crystal & space group & case & functional & remark & result & observed \\
\hline
magnesium oxide & - & +3% axial strain in the [111] direction & PET-MAD-S 1.6 (machine-learned potential) & - & strain energy 9.289 meV atom⁻¹; uniaxial stress (+ tensile, − compressive) 10.61 GPa & - \\
KCsBr$_{2}$ & P$\bar{3}$m1 & +1.5% (0001) biaxial strain & HSE06+D3(BJ) & - & theoretical min. direct gap 5.543 eV & - \\
SnW$_{3}$S$_{6}$Se$_{2}$ & Pm & +1% (001) biaxial strain & PBE+D3(BJ) & - & V/N 19.7 Å3/atom & - \\
Sn4SeS3 & Pm-3m & - & MACE-MPA-0 (machine-learned potential) & without LO-TO splitting & maximum zone-center phonon frequency (no LO-TO splitting) 99 cm⁻¹ & - \\
CoLi$_{2}$Ge$_{2}$O$_{6}$ & Fdd2 & - & r2SCAN & - & max. atomic spin moment m$_{s}$ 2.640 μB & - \\
TaBiSr$_{2}$O$_{6}$ & P4/mmm & - & PBE & - & V/N 15.6 Å3/atom & - \\
MoW$_{2}$S$_{6}$ & - & two-dimensional crystal, uniaxial strain of +2.4% parallel to the shortest primitive vector & HSE03 & - & CBM depth below vacuum 3.98 eV & - \\
NaCl-type neodymium monoxide & - & - & HSE06 & - & magnetization M 1.79 μB/atom & - \\
NiCo$_{3}$Fe$_{4}$ & P4/mmm & - & WC & - & density of states within about 0.2 eV of the Fermi energy 1.062 states/eV per atom; spin polarisation of the electronic states near the Fermi level -71.85 %; max. atomic spin moment m$_{s}$ 2.781 μB & - \\
2H-WSe2 & P63/mmc & +2% biaxial strain in the (0001) plane & PBE+D3(BJ) & - & theoretical E$_{gap}$ 0.84 eV & WSe2 (P63/mmc): band gap = 1.2 eV (n-type) \\
NbTa$_{3}$TiC$_{5}$ & Imm2 & +0.75% axial strain in the [001] direction & PBE & - & V/N 11.1 Å3/atom & - \\
AlInAsP & Pmm2 & -1% axial strain in the [100] direction & PBEsol & - & theoretical E$_{gap}$ 0.75 eV & - \\
AlGaN$_{2}$ & P3m1 & +2% axial strain in the [11$\bar{2}$0] direction & HSE06 & - & theoretical min. direct gap 4.095 eV & - \\
SiGe & P2$_{1}$ & - & PET-OMat-S (machine-learned potential) & - & θ$_{D}$ from elastic constants 407.0 K & - \\
Nb$_{2}$HfCN$_{2}$ & P3m1 & -2% (11$\bar{2}$0) biaxial strain & PBEsol & - & V/N 10.7 Å3/atom & - \\
niningerite (magnesium sulfide) & - & - & PBE & without LO-TO splitting & maximum zone-center phonon frequency (no LO-TO splitting) 227 cm⁻¹ & highest zone-centre phonon = 240 cm⁻¹ (infrared spectroscopy) \\
MoSeTe & C2/m & - & rev-vdW-DF2 & - & V/N 22.9 Å3/atom & - \\
Zr$_{2}$BaSrO$_{6}$ & P4/mmm & - & HSE06 & - & theoretical min. direct gap 5.094 eV & - \\
cubic BaZrO3 & Pm-3m & at 4.5 GPa & HSE06 & - & theoretical min. direct gap 5.008 eV & BaZrO3 (cubic perovskite, Pm-3m) at ambient pressure: smallest direct gap = 4.86 eV (UV-visible transmittance) \\
Al$_{2}$GeSiO$_{7}$ & Cm & under biaxial strain of +1% in the (001) plane, other dimensions fixed & PBE & doubtful & orientationally averaged effective hole mass (harmonic average) 2.716 m_0 & - \\
PbCdPt$_{3}$Ca$_{3}$ & R$\bar{3}$m & - & r2SCAN & doubtful: it relaxed to a cell whose proportions differ from the given one's by over 8% & density of states within about 0.2 eV of the Fermi energy 0.477 states/eV per atom; elastic tensor component C$_{11}$ 60.72 GPa; elastic tensor component C$_{12}$ 36.33 GPa; elastic tensor component C$_{13}$ 59.36 GPa; elastic tensor component C$_{33}$ 82.53 GPa; elastic tensor component C$_{44}$ 32.21 GPa & - \\
GeSi$_{2}$N$_{4}$ & R3m & under an applied pressure of 7.5 GPa & CHGNet 0.3.0 (machine-learned potential) & - & V/N 8.8 Å3/atom & - \\
TiZnO$_{2}$Cl$_{2}$ & Pmm2 & - & vdW-DF-cx & - & electron band mass 1.05 m_0 & - \\
Zn$_{5}$CdMg$_{2}$O$_{8}$ & Cm & +1% (001) biaxial strain & PBEsol & - & theoretical min. direct gap 0.819 eV & - \\
SnSi2 & I4/mmm & -2.25% biaxial strain in the (110) plane & r2SCAN & - & density of states within about 0.2 eV of the Fermi energy 0.437 states/eV per atom; mean carrier speed at the Fermi energy 13.18 10⁵ m/s; average in-plane stress (σ$_{xx}$ + σ$_{yy}$)/2 (tensile > 0) -3.716 GPa & - \\
BaEuSn2O6 & P4/mmm & - & PBEsol & - & magnetization M 0.68 μB/atom & - \\
VLi$_{2}$Se$_{2}$ & P$\bar{4}$m2 & ferromagnetic (110) sheets with alternating magnetization & PBEsol & - & V/N 20.2 Å3/atom & - \\
anti-CdCl2-type Cs2O & R-3m & +2.4% biaxial strain in the (0001) plane, other dimensions held & r²SCAN+D3(BJ) & - & lowest zone-center optical phonon frequency (negative if imaginary) 51.81 cm⁻¹; mean electronic dielectric constant ε$_{∞}$ 3.977; static refractive index n(0) averaged over directions 1.994 & - \\
cubic perovskite BTO & - & input space group Pmmm, No. 47 & GW (G0W0 from PBE) & - & theoretical E$_{gap}$ 3.06 eV & band gap = 3.41 eV (thermal gap from high-temperature equilibrium conductivity (above 600 C), conductivity minimum vs PO2) \\
Cu$_{2}$Li$_{2}$SeTe & P4mm & - & r2SCAN & doubtful & orientationally averaged effective hole mass (harmonic average) 0.380 m_0 & - \\
FeCu$_{3}$Ag$_{4}$F$_{12}$ & P$\bar{1}$ & - & PBE+U & - & lattice parameter along the a axis 5.728 Å; b 5.746 Å; unit cell dimension c 8.170 Å & - \\
CaCd2Sb2 & P-3m1 & on the lattice of CaZn2Sb2 & PBEsol & - & nearest-neighbor distance averaged over all atoms 2.830 Å; ⟨d⟩ from the Cd site to its 4 NNs 2.807 Å & - \\